- rhombohedral BiFeO3, biaxially strained by +2.4% in the (0001) plane, cell otherwise fixed: DFT (PBEsol) calculated minimum direct band gap 0.940 eV
- CsReN2F2 (C2/c): DFT (PBEsol) calculated minimum direct band gap 1.060 eV
- Pb3MgSnS5 (I4mm): HSEsol calculated minimum direct band gap 0.715 eV
- rock-salt LiBr (Fm-3m), at 0.5 GPa: GW (G₀W₀@PBE) calculated minimum direct band gap 7.243 eV; vs measured: LiBr (Fm-3m) at ambient pressure: band gap 7.6 eV
- W2S3Se (Pmm2), +2% strain applied along the [001] axis: PBE+D3(BJ) calculated minimum direct band gap 1.259 eV
- Ge2As2Te5 (P-3m1), biaxially strained by +2.4% in the (0001) plane, cell otherwise fixed: HSE06@PBE calculated minimum direct band gap 0.681 eV
- GaAl2As3 (P3m1): LDA (VWN) calculated minimum direct band gap 0.938 eV
- BiPO4 (Cmcm), +1.5% biaxial strain in the (010) plane: DFT (PBEsol) calculated minimum direct band gap 4.021 eV
- KNaVNbO6 (Pmmm): DFT (PBE) calculated minimum direct band gap 0.584 eV
- SnSi3 (P-4m2), [001], [100] shear strain component = +2.4%: SCAN calculated minimum direct band gap 0.733 eV
- Ge2STe (Pm), biaxially strained by +1.6% in the (001) plane, cell otherwise fixed: DFT (r2SCAN) calculated minimum direct band gap 0.404 eV
- Ba2SnTiO6 (P4/mmm), -3% biaxial strain in the (001) plane: TPSS calculated minimum direct band gap 2.230 eV
- Pb2HfZrO6 (I4/m): DFT (PBE) calculated minimum direct band gap 2.257 eV
- Y2TaNbO8 (C222), at 6 GPa: DFT (PBE) calculated minimum direct band gap 2.221 eV
- TiSiO4 (F-43m), initial space group F-43m: DFT (PBEsol) calculated minimum direct band gap 4.326 eV
- Ag2GaAlO4 (C2/m): HSE06@PBE calculated minimum direct band gap 2.719 eV
- ZrSiO4 (P21212), lattice fixed to that of GeSiO4: HSE06@PBE calculated minimum direct band gap 5.399 eV
- AlPS4 (P-42c), +0.8% biaxial strain in the (001) plane: hybrid DFT (HSE06) calculated minimum direct band gap 3.926 eV
- Y2GaAl3N6 (Cm): HSE06@PBE calculated minimum direct band gap 3.433 eV
- SnS2 (Fd-3m), +1% strain applied along the [110] axis: DFT (PBEsol) calculated minimum direct band gap 1.120 eV; vs measured: unstrained SnS2 (P-3m1): smallest direct gap 2.88 eV (optical measurement)
- wurtzite SiC, under biaxial strain of -2% in the (0001) plane: DFT (PBE) calculated minimum direct band gap 4.209 eV; vs measured: unstrained SiC (3C, F-43m): smallest direct gap 6.0 eV (298 K)
- WMoS3Se (P3m1), under biaxial strain of -3% in the (0001) plane: PBE+D3(BJ) calculated minimum direct band gap 1.543 eV
- perovskite MgGeO3 (Pnma), -3% uniaxial strain along [001]: DFT (PBE) calculated minimum direct band gap 3.347 eV; vs measured: unstrained MgGeO3 (Pbca): optical gap 5.68 eV (polycrystal, 295 K, diffuse reflectance)
- Cs3Sb2I9 (P-3m1), +2.4% biaxial strain in the (0001) plane: HSE06@PBE calculated minimum direct band gap 2.031 eV
- RbAsF6 (R-3): GW (G₀W₀@PBE) calculated minimum direct band gap 10.60 eV
- ZrOSe (P213): hybrid DFT (HSE06) calculated minimum direct band gap 3.642 eV
- InSbTe3, sheet: DFT (PBEsol) calculated minimum direct band gap 1.035 eV
- Ge2In2O5 (P-3m1): HSE06@PBE calculated minimum direct band gap 1.339 eV
- CdZn2S3 (P3m1), under biaxial strain of +2.4% in the (0001) plane: DFT (LDA) calculated minimum direct band gap 1.398 eV
- HfO2 (Pbcn): revPBE calculated minimum direct band gap 4.638 eV; vs measured: HfO2 (monoclinic, P21/c): smallest direct gap 5.61 eV (powder, 300 K, diffuse reflectance)
- ilmenite MgSnO3: revPBE calculated minimum direct band gap 2.370 eV
- Ag2TaNbO6 (C2), on the lattice of Na2TaNbO6: DFT (r2SCAN) calculated minimum direct band gap 2.458 eV